Calculated properties

With r2SCAN, we obtain for orthorhombic Pr-Be-Al compound PrBeAl₂ in Cmcm a mass density of 4.38 g cm⁻³ and a N(EF) of 0.557 per eV per atom.
Calculations on trigonal O₂SeY₂ in P3̄m1 with r2SCAN yield an E_f of -3.42 eV atom⁻¹.
With DD-r²SCANH with spin-orbit coupling, we obtain for HgBr2 in Pnma a calculated Eg of 4.12 eV. In experiments on HgBr2 (Cmc21), the optical gap is 3.6 eV (from a Tauc plot, at an unstated temperature, by diffuse reflectance).
Calculations on monoclinic NaFeTi₃O₈ (sodium iron titanium oxide) in Cm with r²SCAN+U yield an E_f of -2.86 eV atom⁻¹.
With HSE06, we obtain for orthorhombic CaUO₃ (calcium uranium oxide) in Pnma a calculated Eg of 2.50 eV.
Calculations on rhombohedral TlAgPbTe₂ (thallium silver lead telluride) in R3̄m with r²SCAN+rVV10 yield a calculated Eg of 0.85 eV.
Calculations on orthorhombic La₂Ti₄O₁₁ (lanthanum titanium oxide) in Cmmm with r²SCAN+U yield an E_f of -3.50 eV atom⁻¹.
With DD-r²SCANH, we obtain for calcium ferrite-type Al₂CaO₄ a calculated Eg of 8.44 eV.